Simulation summary

Formula	Space group	Case	Functional	Remark	Result	experiment
Al$_{2}$MnV	P4/mmm	-	r²SCAN	doubtful	bulk modulus B 126 GPa	-
TiGeO$_{4}$	I$\bar{4}$m2	on the lattice of TiVO4	GGA-PBEsol	-	calculated lowest direct band-gap energy E$_{dir}$ 2.678 eV	-
cyclododecasulfur (elemental sulfur)	-	-1.5% biaxial strain in the (001) plane	rev-vdW-DF2	doubtful	directionally averaged hole effective mass (harmonic mean) 1.460 m_0	-
Ag$_{2}$PbBaTe$_{2}$F$_{2}$	P4mm	-	GGA-PBEsol	-	m$_{e}$* 1.85 m_0	-
sodium ferrate(V)	I4/mmm	-	MACE-MPA-0 (machine-learned potential)	not the ground state	lowest optical phonon frequency at Γ (imaginary shown as negative) -151.8 cm⁻¹	-
PbBi$_{2}$SrO$_{6}$	R3	on the lattice of SrBi2TiO6	SCAN	-	calculated bandgap 2.15 eV	-
barium molybdate(VI)	I4$_{1}$/a	at 16 GPa	HSE	doubtful	directionally averaged hole effective mass (harmonic mean) 2.325 m_0	-
Ni$_{2}$Pt$_{3}$Fe$_{2}$	I4mm	-	HSE	-	calculated bandgap 0.00 eV	-
monoclinic zirconium(IV) oxide	-	-	r²SCAN	-	average volume per atom 11.8 Å3/atom	volume 11.72 Å³/atom (diffraction)
TaP	I41md	+3% biaxial strain in the (100) plane, other dimensions held	HSE	-	calculated bandgap 0.00 eV	unstrained TaP (I41md): band gap 0 eV (metallic, no gap)
V$_{2}$NbTaPbO$_{11}$	R3m	+1% biaxial strain in the (0001) plane	r²SCAN	-	directionally averaged hole effective mass (harmonic mean) 2.110 m_0; energy relative to the unstrained structure 1.701 meV per atom; average in-plane stress (tensile positive) 2.032 GPa	-
RuGe$_{2}$	P4/mmm	on the lattice of RuSi2	MACE-MPA-0 (machine-learned potential)	-	VRH shear modulus G 93.49 GPa; E$_{Hill}$ 255.0 GPa; C$_{11}$ 437.0 GPa; C$_{12}$ 173.6 GPa; C$_{13}$ 265.4 GPa; C$_{33}$ 615.8 GPa	-
ZrOTe	P6$_{3}$mc	-	r²SCAN+D3(BJ)	-	R(589 nm) 33.56 %; refractive index at 589 nm 3.395; k (589 nm) 1.060; refractive index at 193 nm 2.078; k (193 nm) 1.906	-
CuNaSe	Cmme	+2% biaxial strain in the (001) plane, other dimensions held	DD-r²SCANH	-	calculated bandgap 3.37 eV	-
Ba2CoAl	R3m	-	PET-OMat-S (machine-learned potential)	-	enthalpy of formation 0.01 eV/atom	-
H$_{2}$Ca$_{2}$O$_{3}$	P$\bar{3}$m1	-1.6% uniaxial strain along [11-20]	GLLB-SC	-	m$_{e}$* 0.58 m_0	-
C8H7SbO2	P21	-	rVV10	-	average volume per atom 11.6 Å3/atom	-
copper manganese tin sulfide	Aem2	-	SevenNet-l3i5 (machine-learned potential)	-	VRH shear modulus G 15.30 GPa; E$_{Hill}$ 42.54 GPa; Poisson's ratio (Hill) 0.390; longitudinal wave velocity of the polycrystalline aggregate 4.424 km/s; transverse sound velocity v$_{t}$ of the polycrystalline aggregate 1.881 km/s; Debye temperature from elastic constants 231.0 K	-
gamma-YPS	-	-	mBJ	-	calculated bandgap 6.94 eV	-
ScMg$_{2}$SbO$_{6}$	R3	-	BEEF-vdW	-	directionally averaged hole effective mass (harmonic mean) 2.773 m_0; VRH shear modulus G 88.94 GPa; E$_{Hill}$ 223.5 GPa; C$_{11}$ 281.2 GPa; C$_{12}$ 106.2 GPa	-
Sn$_{2}$CaSrO$_{6}$	P4/mmm	-	GGA-PBEsol	doubtful	directionally averaged hole effective mass (harmonic mean) 0.987 m_0	-
Ba3CaO4	Cmmm	-	MACE-MPA-0 (machine-learned potential)	-	VRH shear modulus G 38.64 GPa; E$_{Hill}$ 97.95 GPa; Poisson's ratio (Hill) 0.268; longitudinal wave velocity of the polycrystalline aggregate 4.756 km/s; transverse sound velocity v$_{t}$ of the polycrystalline aggregate 2.680 km/s; Debye temperature from elastic constants 327.5 K	-
6H-ZnS	P63mc	-3% uniaxial strain along [11-20]	MN12-SX	doubtful: the result may owe much to the strain of another method's geometry	calculated lowest direct band-gap energy E$_{dir}$ 3.023 eV	unstrained ZnS (6H, P63mc): band gap 3.84 eV
CaB$_{2}$S$_{4}$	I4/m	-	rVV10	doubtful	directionally averaged hole effective mass (harmonic mean) 1.013 m_0	-